scandium sesquiselenide (C2/m, No. 12) by r2SCAN → density 4.489 g/cm³, mean distance to the nearest neighbour 2.689 Å, lattice constant a 6.670 Å, lattice constant b 11.54 Å, lattice constant c 6.666 Å, β of the conventional cell 109.5 ° [observed: Sc2Se3 (Sc2S3 type, orthorhombic, Fddd): density = 4.55 g/cm³ (298 K)]
RbAsSe3 (Immm, No. 71) by HLE16 (remark: doubtful) → mean electronic relative permittivity 4.125, long-wavelength refractive index (mean over directions) 2.031
silicon(IV) oxide (Pna21, No. 33) by LDA → volume 14.4 Å³ per atom [observed: SiO2 (P3121): volume = 12.58 Å³/atom (diffraction)]
Ge2Si2C (R3m, No. 160) by r2SCAN → lowest optical phonon at the zone centre (negative if imaginary) 55.38 cm⁻¹
TiMnAu4 (C2/m, No. 12) by optPBE-vdW → net magnetic moment 0.73 μB per atom
SrCuGe (P63/mmc) by LDA → density of states within about 0.2 eV of the Fermi level 0.830 states/eV per atom
LaLiZn2Al (Imm2) by PBEsol → volume 19.6 Å³ per atom
BeHgGe2As4 (I-42m, No. 121) by PET-OMat-S (machine-learned potential) → elastic constant C44 43.67 GPa, Poisson's ratio (Hill average) 0.256, longitudinal speed of sound in a polycrystal 4.255 km/s, transverse speed of sound in a polycrystal 2.438 km/s, elastic Debye temperature 282.8 K
RbScZnBr3Cl3 (P1, No. 1) by HSE06 → volume 32.4 Å³ per atom
TiZrTa2Ge2 (I4mm) by r2SCAN (remark: without LO-TO splitting) → highest zone-center phonon frequency 259 cm⁻¹
Zr4N (Cmmm, No. 65) by SCAN+rVV10 → density of states within about 0.2 eV of the Fermi level 0.615 states/eV per atom
Hf2NbCN (R3m) by PBEsol → resistivity times mean free path, ρλ (in the basal plane) 34.59 10⁻¹⁶ Ω m², resistivity times mean free path, ρλ (along c) 25.32 10⁻¹⁶ Ω m², Poisson's ratio (Hill average) 0.257, longitudinal speed of sound in a polycrystal 5.817 km/s, transverse speed of sound in a polycrystal 3.326 km/s, elastic Debye temperature 462.6 K
Ga3BP4 (R3m, No. 160) by r2SCAN → hole mass (harmonic mean over directions) 0.237 m_e
Ga2BAs2Sb (Imm2) by r2SCAN → lowest optical phonon at the zone centre (negative if imaginary) 84.50 cm⁻¹, mean lattice thermal conductivity at 300 K 35.67 W/(m K), mean lattice thermal conductivity at 300 K with a single isotope of each element 36.84 W/(m K)
WMoVC3 (P-6, No. 174) by HSE06 → density of states within about 0.2 eV of the Fermi level 0.352 states/eV per atom
CaCu4In (F-43m, No. 216), [001] axis strained uniaxially by +0.75% by r2SCAN (remark: without LO-TO splitting) → highest zone-center phonon frequency 247 cm⁻¹
NiAuSn (I4/mmm, No. 139) by AM05 → density of states within about 0.2 eV of the Fermi level 0.653 states/eV per atom
SnTaGe2 (Pmc21) by AM05 → density of states within about 0.2 eV of the Fermi level 0.527 states/eV per atom
CuSnBi (F-43m, No. 216), at 1.5 GPa by PBEsol+D3(BJ) → volume 22.3 Å³ per atom
Mn2PtGe (P4/mmm), -3.6% uniaxial strain along [100] by SCAN → density of states within about 0.2 eV of the Fermi level 0.543 states/eV per atom, mean Fermi velocity 4.729 10⁵ m/s, spin polarisation near the Fermi level 3.83 %, largest spin moment on one atom 3.889 μB
RbLiCl2 (P4/nmm) by r2SCAN → volume 26.0 Å³ per atom
YZr2Cu (P4mm) by r2SCAN → resistivity times mean free path, ρλ (along c) 38.49 10⁻¹⁶ Ω m²
InGa2PAs2 (I-4m2, No. 119) by PET-OMat-S (machine-learned potential) → formation energy -0.29 eV per atom
Al2BP3 (I-4m2, No. 119) by PBEsol → calculated band gap 0.72 eV